Computed values

HfVO4(010) slab (space group P2/c, monoclinic), slab thickness = 15.3 Å
functional: HSE
ionization energy: 7.0 eV

Cu4Cd2Ge2SeSTe6 (space group Cm)
functional: GGA-PBEsol
energy of mixing from Cu2CdGeSeTe3 and Cu2CdGeSTe3 in the Cm structure: 0.867 meV/atom

lead hafnate(11-20) slab (space group R-3, rhombohedral), slab thickness = 11.3 Å
functional: HSE
electron affinity: 2.2 eV

Nb14WZn (space group P4/mmm, tetragonal), W_Nb[0] center (site 2 of 5), 32-atom host supercell, chemical potentials taken from the elemental phases
functional: HSE
remark: doubtful: it includes the strain energy of another functional's geometry
formation energy: 0.2 eV

uranium trialuminide (space group Pm-3m, cubic), Sn_Al center, 1/24 substitution
functional: r²SCAN
remark: not the ground state; doubtful
net spin moment of the cell: 20.91 μB

Cu2InMnSe4 (space group I-42m, tetragonal), Zn_In center, 1/4 substitution
functional: r²SCAN
substitution energy: 0.4 eV

BiNiF6 (space group R-3, rhombohedral), Ge_Bi center, 1/4 substitution
functional: r²SCAN
remark: doubtful
net spin moment of the cell: 5 μB

Sc3CoIn(10-10) slab (space group P63/mmc, hexagonal), slab thickness = 11.8 Å
functional: GGA-PBEsol
surface energy: 1.1 J/m²

CaLaAl2Si2 (space group P-3m1, trigonal), Vac_Ca[0] center, 24-atom host supercell, chemical potentials taken from the elemental phases
functional: vdW-DF-cx
remark: doubtful: it includes the strain energy of another functional's geometry
formation energy: 3.2 eV

Sc2GeSb2Te7 (space group P-3m1)
functional: r²SCAN+rVV10
calculated widest gap near the Fermi level: 0.329 eV
calculated gap between filled and empty levels: 0.329 eV

1T-zirconium ditelluride, Pd_Zr center, 1/9 substitution
functional: r²SCAN+rVV10
substitution energy: 3.1 eV

BaInP (space group Pnma, orthorhombic)
functional: rMS-RPBEl
density of states within about 0.4 eV of the Fermi level: 0.181 states/eV per atom

stishovite (silica), Se_Si center, doped with 25% selenium
functional: TASK
calculated widest gap near the Fermi level: 2.635 eV
calculated gap between filled and empty levels: 2.635 eV
measured: undoped SiO2 (P42/mnm): optical gap 8.75 eV (single crystal, 290 K, optical absorption threshold)

Ca3Au8Sn3 (space group P-1), neutral Sn-on-Ca antisite (next to 12 Au and 4 Sn), 28-atom cell
functional: r²SCAN+SOC
density of states within about 0.4 eV of the Fermi level: 0.368 states/eV per atom

MgRh2PdB (space group P4/mmm), neutral Mg-on-Rh antisite, 30-atom cell, from the pure elements
functional: rev-vdW-DF2
remark: doubtful: it includes the strain energy of another functional's geometry
formation energy: 0.0 eV

ScAs3S6 (space group P21/m, monoclinic), Cl_S center (site 2 of 6), 1/24 substitution
functional: LDA
remark: doubtful: it includes the strain energy of another functional's geometry
substitution energy: 0.1 eV

TiIrP (space group Pnma, orthorhombic), Ti_Ir[0] center, 24-atom supercell
functional: BLYP
density of states within about 0.4 eV of the Fermi level: 0.544 states/eV per atom

Ga2GeS (space group I-42d, tetragonal)
functional: GGA-PBEsol
remark: without LO-TO splitting
highest zone-center phonon: 295 cm⁻¹

TiTa5Al2C4 (space group P3m1, trigonal), Hf_Ti center, 1/4 substitution
functional: HSE
density of states within about 0.4 eV of the Fermi level: 0.217 states/eV per atom

HfZr6N7 (space group C2/m, monoclinic), O_i[0] center, 28-atom supercell
functional: r²SCAN+D3(BJ)
density of states within about 0.4 eV of the Fermi level: 0.270 states/eV per atom

Co3NiSi2 (space group Pmn21, orthorhombic)
functional: HSE
density of states within about 0.4 eV of the Fermi level: 0.246 states/eV per atom
spin polarisation near the Fermi level: -3.52 %
largest spin moment on one atom: 1.600 μB

Zr6CuAs2 (space group P-62m), (10-10) surface, 6.4 Å film
functional: HSE
work function: 3.6 eV

Sr2Pt3ZnGe4 (space group P-4m2, tetragonal), Co_Pt center (4-fold site), doped with 6.67% cobalt
functional: r²SCAN
lattice constant a: 4.396 Å
lattice constant c: 10.16 Å
mean distance from the doped site to its 4 nearest neighbours: 2.410 Å
change in volume per atom: -0.603 %

Hf4CoZn (space group P4/mmm)
functional: GAM
volume: 19 Å³ per atom